Simulation summary

Compound	Symmetry	Functional	Mean atomic volume [A^3/atom]	measured
rock-salt CdTe	Fm-3m	r2SCAN meta-GGA	28	CdTe (F-43m): volume = 34.01 Å³/atom (diffraction)